BiSbTe3, In substitutional on Bi in a sheet, 1 in 4 by DFT (PBE) (remark: doubtful) -> IP 5.13 eV
PbSb2O6-type CaSb2O6(11-20), 7.9 Å film by DFT (PBEsol) -> IP 7.16 eV
3R-MoSe2 (space group R3m), sheet, 4 layers by rev-vdW-DF2 (remark: doubtful) -> IP 5.13 eV
Sb2SeTe2 (space group R3m), 2D slab, 1 layer by HSE06 hybrid DFT (remark: doubtful) -> IP 5.18 eV
BiSbSeTe2, 2D slab by PBE+D3(BJ) -> IP 5.17 eV
FeTl2GeTe4(100) (space group I-42m), 12.3 Å film by DFT (PBEsol) -> IP 4.80 eV
wurtzite InSb(11-20), 9.4 Å film by r2SCAN meta-GGA -> IP 4.99 eV; vs measured: InSb (F-43m): ionisation energy = 4.8 eV (photoemission threshold)
Sc3Y2N5(010) (space group Immm), 4.7 Å film by DFT (PBE) -> IP 3.05 eV
TiZrO4(010) (space group P2_12_12), 10.3 Å film by LAK -> IP 7.11 eV
Li4NCl(11-20) (space group R-3m), 5.4 Å film by DFT-LDA -> IP 3.23 eV
BiSbTe4(010) (space group C2/m), 9.2 Å film by DFT (PBE) -> IP 4.10 eV
NaCl-type NaI(110), 6.8 Å film by HSEsol -> IP 6.14 eV; vs measured: NaI (Fm-3m): ionisation energy = 7.26 eV (photoelectric threshold)
AlGaNP(11-20) (space group R3m), 7.1 Å film by WC -> IP 5.43 eV
GeSiN2O(001) (space group P2_1), 19.3 Å film by DFT (PBEsol) -> IP 6.55 eV
Pb6S5Se(10-10) (space group P-3m1), 7.4 Å film by LAK -> IP 5.33 eV
rock-salt RbF(001) (space group Fm-3m), 16.8 Å film by PBEsol+D3(BJ) -> IP 5.41 eV
Sc3AlN4 (space group C2/m), (010) surface, 7.7 Å film by DFT-LDA -> IP 3.76 eV
LiI, (110) film, about 11 Å thick, with Br for the outermost I by DFT (PBEsol) -> IP 5.31 eV
Al2S3 (space group R-3c), (0001) surface, 10.9 Å film by HSE06 hybrid DFT -> IP 7.64 eV
Ge3Sn(11-20) (space group R3m), 4.2 Å film, hydrogen-capped by DFT (PBE) -> IP 4.97 eV
Al2TeSe (space group R3m), sheet, 2 layers by HSE03 (remark: doubtful) -> IP 5.42 eV
HfLa2BaO6(001) (space group P2_1/c), 4.4 Å film by DFT (PBEsol) -> IP 3.21 eV
6H-ZnS(10-10), 7.5 Å film by HSE06@PBE -> IP 5.80 eV; vs measured: ZnS (phase not stated): ionisation energy = 7.5 eV
CaO(001), 14.2 Å film by HSE06@PBE -> IP 5.30 eV
WSSe (space group R3m), sheet, 3 layers by HSE06@PBE (remark: doubtful) -> IP 5.81 eV
GaIn4P5(11-20) (space group R3m), 6.1 Å film by r2SCAN meta-GGA -> IP 5.47 eV
ZrS2 (space group Pca21), (100) surface, 6.4 Å film by DFT (PBEsol) -> IP 4.26 eV; vs measured: ZrS2 (P-3m1): ionisation energy = 6.9 eV (single crystal, (001) face, photoemission threshold)
InAlPSb (space group R3m), (11-20) surface, 6.3 Å film by RPBE -> IP 4.72 eV
BN (space group P-6m2), 2D slab, 1 layer by HSE06@PBE -> IP 6.65 eV
Al2InP2As(100) (space group Imm2), 4.0 Å film by DFT (PBEsol) -> IP 5.69 eV
fluorite CaF2(111), 15.7 Å film by HSE06 hybrid DFT -> IP 9.67 eV; vs measured: CaF2 (Fm-3m): ionisation energy = 11.96 eV (printed as work function, counted from valence band top)
GaInAl2O6(10-10) (space group P-3m1), 10.9 Å film by revPBE -> IP 5.67 eV